Calculated properties

Na3TaO4 in C2/c
functional: r2SCAN
volume: 11.9 Å³/atom

Cs3V2Br9 in P6_3/mmc
functional: r²SCAN+U
volume: 34.5 Å³/atom

La3Sn4 in Cmcm
functional: PBE
volume: 31.4 Å³/atom

RbTl4Br5 in C2/m
functional: r2SCAN
volume: 38.1 Å³/atom

YHf3N4 in Cmmm
functional: r2SCAN
volume: 12.2 Å³/atom

V6BeSn in Pm-3
functional: PBE
volume: 13.9 Å³/atom

LaNi4B in P6/mmm
functional: r2SCAN
volume: 12.9 Å³/atom
measured: volume = 13.90 Å³/atom (diffraction)

Ti2S3 in R-3
functional: r2SCAN
volume: 17.7 Å³/atom

ScTaPt2Sn2 in I-42d
functional: r2SCAN
volume: 20.7 Å³/atom

Ca2CuO2Cl in R-3m
functional: r2SCAN
volume: 18.0 Å³/atom

NaLi3MoO5 in P-1
functional: r2SCAN
volume: 9.7 Å³/atom

La4C in Pm-3m
functional: r2SCAN
volume: 31.1 Å³/atom